{"formula": "N12 Ni11 Po1 Zr36", "sg": "No. 6", "xc": "DFT-r2SCAN", "average volume per atom [Å³/atom]": 16.4}
{"formula": "Bi2 C6 Cs2 Te2 Zr9", "sg": "No. 148", "xc": "DFT-r2SCAN", "G [GPa]": 27, "Young's modulus of elasticity [GPa]": 68}
{"formula": "Au2 Ca6 Cs2 Sb3 Sn1", "sg": "No. 99", "xc": "r²SCAN+rVV10", "net spin moment [μB/atom]": 0.00}
{"formula": "Bi1 S6 Sc3", "sg": "No. 206", "case": "(111) face", "xc": "DFT-r2SCAN", "ionization potential [eV]": 5.81}
{"formula": "Bi1 Li2 O6 Sb1", "sg": "No. 34", "xc": "DFT-r2SCAN", "ΔHf [eV/atom]": -1.59}
{"formula": "InO(OH)", "sg": "Pmn21", "experimental value": "optical gap = 3.7 eV (at an unstated temperature, by diffuse reflectance, on a powder)", "xc": "HSE06+D3", "calculated energy gap [eV]": 3.71}
{"formula": "In16 S16 Se7 Sn1", "sg": "No. 35", "xc": "HSEsol", "average volume per atom [Å³/atom]": 29.9}
{"formula": "Ir1 Os1 Y1", "sg": "No. 74", "case": "(001) face", "xc": "DFT-r2SCAN", "electron work function [eV]": 3.98}
{"formula": "Sr3BN3", "sg": "P4/mmm", "xc": "r²SCAN+rVV10", "ΔHf [eV/atom]": -1.16}
{"formula": "F4 N2 O5 S2", "sg": "No. 1", "case": "(1-10) face", "xc": "r²SCAN+rVV10", "surface energy γ [J m-2]": 0.10}
{"formula": "Ag3 Au2 Sr1", "sg": "No. 129", "xc": "r²SCAN+rVV10", "net spin moment [μB/atom]": 0.00}
{"formula": "B4 Mo4 Si1", "sg": "No. 115", "xc": "DFT-r2SCAN", "average volume per atom [Å³/atom]": 10.5}